At the DFT-r2SCAN level, RuCuAl2 (P4/mmm, no. 123) shows a formation energy from the elements of -0.55 eV per atom. According to DFT-r2SCAN, MgZrRh (Pnma) has a formation energy from the elements of -0.55 eV per atom. According to DFT-r2SCAN, Y2Co2Zn (Immm, no. 71) has a formation energy from the elements of -0.18 eV per atom. According to r2SCAN+rVV10, LaAg2Cl5 (C2/c, no. 15) has a formation energy from the elements of -1.68 eV per atom. According to DFT-r2SCAN, Li2CaLuF8 (I-4, no. 82) has a formation energy from the elements of -3.53 eV per atom. According to DFT-r2SCAN, Na2Zn(PO4)(OH) (P21/c) has a formation energy from the elements of -2.08 eV per atom. At the DFT-r2SCAN level, Ni4IrSn (C2/m, no. 12) shows a formation energy from the elements of -0.03 eV per atom. According to DFT-r2SCAN, SrNi5 (P6/mmm) has a formation energy from the elements of 0.02 eV per atom. According to DFT-r2SCAN, CoRh5Ga6 (Immm, no. 71) has a formation energy from the elements of -0.63 eV per atom. At the r2SCAN+rVV10 level, Ca6PdBi2 (P-62m) shows a formation energy from the elements of -0.75 eV per atom. At the DFT-r2SCAN level, Y2CSb (P63/mmc, no. 194) shows a formation energy from the elements of -0.81 eV per atom. At the DFT-r2SCAN level, BaCu4Se4 (I4/m, no. 87) shows a formation energy from the elements of -0.59 eV per atom. At the DFT-r2SCAN level, Y3Pt4In2 (C2/m, no. 12) shows a formation energy from the elements of -1.07 eV per atom. At the DFT-r2SCAN level, Sr3Ni2Ga3 (Cmcm, no. 63) shows a formation energy from the elements of -0.36 eV per atom. At the r2SCAN+rVV10 level, hexagonal trirubidium antimonide shows a formation energy from the elements of -0.51 eV per atom. According to r2SCAN+rVV10, Cs2CaSn2S4 (C2/m) has a formation energy from the elements of -1.30 eV per atom. At the DFT-r2SCAN level, Zr2Ni4AlSb (P-3m1, no. 164) shows a formation energy from the elements of -0.62 eV per atom. According to DFT-r2SCAN, ZrCo4Ge2 (P42/mnm, no. 136) has a formation energy from the elements of -0.29 eV per atom. According to DFT-r2SCAN, MgZrMo3O12 (magnesium zirconium molybdate) (Pna21, no. 33) has a formation energy from the elements of -2.52 eV per atom. According to r2SCAN+rVV10, Sr3CaNi2 (C2/m, no. 12) has a formation energy from the elements of 0.01 eV per atom. According to DFT-r2SCAN, HfZrMoZn (P4mm) has a formation energy from the elements of -0.19 eV per atom. At the DFT-r2SCAN level, Sc5TiP6 (C2/m, no. 12) shows a formation energy from the elements of -1.61 eV per atom. At the DFT-r2SCAN level, ZrCrB (P4/nmm) shows a formation energy from the elements of -0.40 eV per atom. According to DFT-r2SCAN, Ca2AgGa3 (Cm) has a formation energy from the elements of -0.52 eV per atom. According to DFT-r2SCAN, CaMgAl (Pmmn) has a formation energy from the elements of -0.18 eV per atom. At the DFT-r2SCAN level, CaSc2Pt2 (I4/mmm) shows a formation energy from the elements of -1.08 eV per atom. According to r2SCAN+rVV10, C9H10N2S2 (P-1, no. 2) has a formation energy from the elements of 0.01 eV per atom. According to r2SCAN+rVV10, C11H18N2Sn (P-1, no. 2) has a formation energy from the elements of -0.07 eV per atom. At the DFT-r2SCAN level, CsBe2P3O10 (C2/c, no. 15) shows a formation energy from the elements of -2.63 eV per atom. At the DFT-r2SCAN level, SrRh6Bi4 (P-6m2, no. 187) shows a formation energy from the elements of -0.23 eV per atom. According to r2SCAN+rVV10, Cs3La3PuTe8 (R-3m) has a formation energy from the elements of -1.60 eV per atom. According to r2SCAN+U, LaCoO3 (lanthanum cobaltate) (Pnma, no. 62) has a formation energy from the elements of -2.54 eV per atom. Measurements on LaCoO3 (R-3c) find a formation enthalpy of -1232 kJ/mol (powder, 298.15 K, acid solution calorimetry).